HSEsol predicts that In2 N1 P1 [P3m1] ((0001) biaxial strain, ε = -1.5%) has an elastic strain energy of 4.475 meV atom⁻¹ and a mean biaxial stress (tension positive) of -2.426 GPa.
DFT (PBEsol) gives Ag1 Au3 Li4 Te4 [C2/m] an electron effective mass m* of 0.22 m_e.
r2SCAN meta-GGA gives Nb4 Ni5 Ru1 Ti2 [I4mm] a formation energy per atom of -0.2 eV atom⁻¹.
PET-OMat-S (machine-learned potential) predicts that Ca1 Ge1 Ir2 Ti1 [I4̄m2] has a bulk modulus B0 of 126 GPa.
MACE-MPA-0 (machine-learned potential) predicts that K2Mg2Si2O7 [P-31m] has a formation energy per atom of -2.7 eV atom⁻¹.
When unstrained O2 Si1 (P42/mnm) is measured, the optical gap is 8.75 eV (single crystal, 290 K, optical absorption threshold). HSE06 hybrid DFT gives O2 Si1 [C222₁] (under +3.6% shear between [100] and [010]) a theoretical lowest direct bandgap of 7.516 eV.
DFT-LDA gives Au1 Ga1 Mg1 Y1 [F4̄3m] a volume per atom of 19 Å3/atom.
DFT-LDA gives Ir2 Ni1 Pt1 [I4̄m2] a volume per atom of 13 Å3/atom.
Experiment gives ZnTe (P63mc) a band gap of 2.3 eV (nanostructure, micro-photoluminescence of single nanowires at room temperature). M08-SO gives wurtzite ZnTe [P63mc] (+3.38% shear strain between [1-100] and [11-20]) a theoretical band gap Eg of 3.6 eV.
r2SCAN meta-GGA gives PbO [Imm2] (+1.6% biaxial strain in the (001) plane) an elastic strain energy of 2.332 meV atom⁻¹ and a mean biaxial stress (tension positive) of 1.215 GPa.
SevenNet-0 (machine-learned potential) gives O1 P2 Ti1 Zr1 [C2/m] (remark: without LO-TO splitting) a highest phonon wavenumber at q = 0 (without LO–TO splitting) of 588 cm^-1.
r2SCAN meta-GGA gives Al1 Ba2 Ca1 [P4mm] (in the Sr₂CaAl lattice) a ρλ figure of merit for basal-plane transport of 17.82 10⁻¹⁶ Ω m² and a c-axis resistivity scaling figure of merit (ρ0λ) of 39.02 10⁻¹⁶ Ω m².
MS-B86bl predicts that C3 Cd2 N6 Zn1 [C2/m] has a theoretical band gap Eg of 2.5 eV.
In the lab, unstrained LiNbO3 (R3c) shows a thermal conductivity of 0.042 W/(cm K) (300 K), a thermal conductivity of 4.5 W/(m K) (single crystal, in the basal plane, 300 K) and a thermal conductivity of 4.4 W/(m K) (single crystal, along c, 300 K). DFT (PBEsol) gives ferroelectric LiNbO₃ [R3c] ((0001) biaxial strain, ε = +1%) a lowest zone-center optical phonon frequency (negative if imaginary) of 143.3 cm^-1, a mean κ_lat (T = 300 K) of 3.428 W m-1 K-1, a phonon thermal conductivity perpendicular to the c-axis at 300 K of 3.070 W m-1 K-1, a c-axis component of the lattice thermal conductivity tensor at 300 K of 4.143 W m-1 K-1 and a lattice thermal conductivity (κxx + κyy + κzz)/3 at 300 K with one isotope per element of 3.431 W m-1 K-1.
evGW0@PBEsol predicts that As4 Rh4 S3 Se1 [R3] has a theoretical band gap Eg of 1.8 eV.
TM gives C15 ZrCo₂ [Fd3̄m] (-1.6% [001] uniaxial strain) a density of states within about 0.2 eV of the Fermi energy of 1.250 states/eV per atom, an elastic strain energy of 2.387 meV atom⁻¹ and a uniaxial stress (tension positive) of -3.554 GPa.